Simulation summary

According to HSE, Ge2TeSe in R-3m, rhombohedral has a computed minimum direct band gap of 0.48 eV.
At the r2SCAN+U level, TaWO5 in P-1, triclinic (remark: without LO-TO splitting) shows a highest Γ-point phonon frequency of 946 cm⁻¹.
At the AMSET without the carriers' screening of phonons (r2SCAN's bands fitted to HSE06's, with spin-orbit coupling) level, AgZn2AlSe4 in I-42m shows a μn at 600 K from AMSET of 137 cm² V⁻¹ s⁻¹, a peak n-type thermoelectric power factor S²σ at 600 K from AMSET of 4.5 μW/(cm K²), an n-type Seebeck coefficient S (10¹⁹ cm⁻³, 600 K, AMSET) of -166 μV/K, a maximum n-type thermoelectric figure of merit at 600 K for an assumed κL of 0.22, an electron drift mobility along the second-best axis at T = 600 K from AMSET of 131 cm² V⁻¹ s⁻¹ and an intrinsic electron–polar-phonon scattering rate at 600 K of 73.4 per ps.
At the r2SCAN+rVV10 level, HgZnSe2 in I-42d, tetragonal shows a volume of 25.4 Å³ per atom.
According to r2SCAN+rVV10, the (001) surface of Ti4GaC2 in Cmcm, orthorhombic has a surface energy σ of 2.41 J/m2.
According to an optimally tuned hybrid, SrSmAlO4 in I4mm, tetragonal (remark: 4f levels left out) has a computed E_gap of 5.80 eV.
At the Boltzmann equation in r2SCAN, with O's mass set to 64 level, AgAuO2 in P21/c, monoclinic (temperature: 300, mass of: O, mass: 64.0) shows a coherence fraction κC/(κP + κC) at 300 K from r2SCAN BTE calculations with one element's mass modified of 3.46 %, a Γ_4ph/Γ_total of heat-carrying phonons at 300 K (r2SCAN, BTE, mass of one element changed) of 19.1 %, a Λ50 at 300 K (phonon BTE, r2SCAN, mass of one element changed) of 10.4 nm, a BTE-calculated LTC along the a axis at 300 K using r2SCAN with one element assigned a different mass of 4.72 W/m·K, a r2SCAN lattice thermal conductivity κ_lat in the b direction at 300 K from the Boltzmann transport equation with one element's mass altered of 3.91 W/m·K and a lattice thermal conductivity along the c axis at 300 K (BTE, r2SCAN, one element's mass modified) of 5.60 W/m·K.
According to HSE, scheelite-type SrMoO4 has a net spin moment of 0.00 μB/atom.
At the r2SCAN+rVV10 level, Bi2Al4O9 in Pbam, orthorhombic shows a volumetric mass density of 6.28 g/cm³, an energy above the convex hull of competing phases of -20 meV/atom and a cohesive energy Ec of 5.76 eV/atom. When Bi2Al4O9 (Pbam) is measured, the density is 6.12 g/cm³.
At the r²SCAN level, Ni8Ge2B3 in Pmmn shows a net spin moment of 0.00 μB/atom.
At the r2SCAN+rVV10 level, LuBiO3 in R3c, rhombohedral shows a formation energy per atom of -2.59 eV/atom.
According to HSE06+D3, wurtzite InP in P63mc, hexagonal has a computed E_gap of 1.67 eV. As measured, InP (P63mc) has a band gap of 1.42 eV (nanostructure, 300 K, photoluminescence).
According to r²SCAN, LiY4Al3 in I4/mmm, tetragonal has an incompressibility of 58 GPa.
According to r²SCAN, ZrSnSe4 in P-3m1, trigonal has a volumetric mass density of 5.33 g/cm³ and a cohesive energy Ec of 4.18 eV/atom.
At the GGA-PBEsol level, LaHg2Bi in Fm-3m, cubic shows a volume of 26.8 Å³ per atom.
According to phonons at Γ and the response to a field (r2SCAN+rVV10), Zn5Se4S in R3m, rhombohedral has a zero-frequency dielectric constant ε(0) given to AMSET of 9.2 and an effective POP energy of 33 meV.
According to r²SCAN, SmMn6Ge6 in P6/mmm has an incompressibility of 128 GPa.
At the isotropic Eliashberg theory in r2SCAN level, Ti3InO in Cmcm, orthorhombic shows an isotropic Eliashberg Tc (r2SCAN, SOC-corrected where applicable) of 0.0 K.
At the r2SCAN+DMFT at 600 K with no U on the anions level, CaMnO3 in Pnma (double counting: following, kelvin: 600, wavelength: 248) shows a computed paramagnetic-state gap in the dynamical mean-field theory calculation of optical properties of 1.3 eV. Measurements on CaMnO3 (Pnma) find a band gap of 1.55 eV (onset of optical conductivity).
At the r²SCAN level, AcNi2Sn2 in Fddd shows a majority-minus-minority spin polarisation of the current of 0.00 %, a ħω_p (minimum over directions) of 3.02 eV, a largest plasma energy ħω_p along any direction of 3.53 eV, a ρ0λ of 17.4 10⁻¹⁶ Ω m², a ρλ along the best axis of 14.6 10⁻¹⁶ Ω m² and a highest ρλ among the transport axes of 22.9 10⁻¹⁶ Ω m².
According to r2SCAN, of the electrons alone, at long wavelengths, ZnAl2GeN4 in I-42m has a double refraction of 0.003 and a refractive index (RI) of 2.207.
At the r²SCAN level, Fe5Ge in P-3m1, trigonal shows a net spin moment of 2.15 μB/atom.
At the r2SCAN+rVV10 level, the (101) surface of RaAg2GeS4 in I222, orthorhombic shows a surface energy σ of 0.60 J/m2.
According to r2SCAN+rVV10, the (130) surface of LaGeBi in Cmcm has a surface energy σ of 0.88 J/m2.